Task: estimate the r2SCAN meta-GGA result for K3C6O2N8H in C2/c, monoclinic.
Answer: formation energy from the elements -0.54 eV atom⁻¹

Measurements on Fe2B (I4/mcm) find a saturation magnetisation of 1.51 T (293 K). Measurements on Fe2B (tetragonal CuAl2-type, I4/mcm) find an ordered moment of 1.9 μB (for Fe).
Q: What does r2SCAN meta-GGA give for iron hemiboride in P-62m, hexagonal?
A: The site magnetic moment (max.) is 2.60 Bohr magnetons, the J_s is 1.88 T, the absolute DOS spin polarization at E_F is 48 % and the energetic preference for ferromagnetism over the lowest-lying alternative ordering is 92 meV per magnetic atom.

Task: estimate the r2SCAN+rVV10 result for SiAsSe in C2, monoclinic.
Answer: shear modulus 18 GPa and Young modulus 44 GPa

Q: What does r2SCAN+rVV10 give for PtCuZn2 in I4/mmm?
A: The cell volume per atom is 13.2 Å³ per atom.

Q: What does an estimate of Ce³⁺'s light (r2SCAN+U ΔSCF and a learned potential's force constants) give for Ca3Ba2Si2N6 in C2/c, monoclinic?
A: The estimated Stokes shift for trivalent cerium is 0.61 eV and the estimated FWHM of each of the two Ce³⁺ emission bands at room temperature is 324 meV.

Task: estimate the r2SCAN meta-GGA result for WV3C3 in I-43m, cubic.
Answer: net magnetic moment μ 0.00 μB per atom

Task: estimate the HSE06 hybrid DFT result for CrAg3F6 in P2_1/c, monoclinic.
Answer: calculated VBM–CBM gap 3.29 eV

Task: estimate the HSE06 hybrid DFT result for spinel CdAl2O4 in Fd-3m.
Answer: calculated VBM–CBM gap 4.49 eV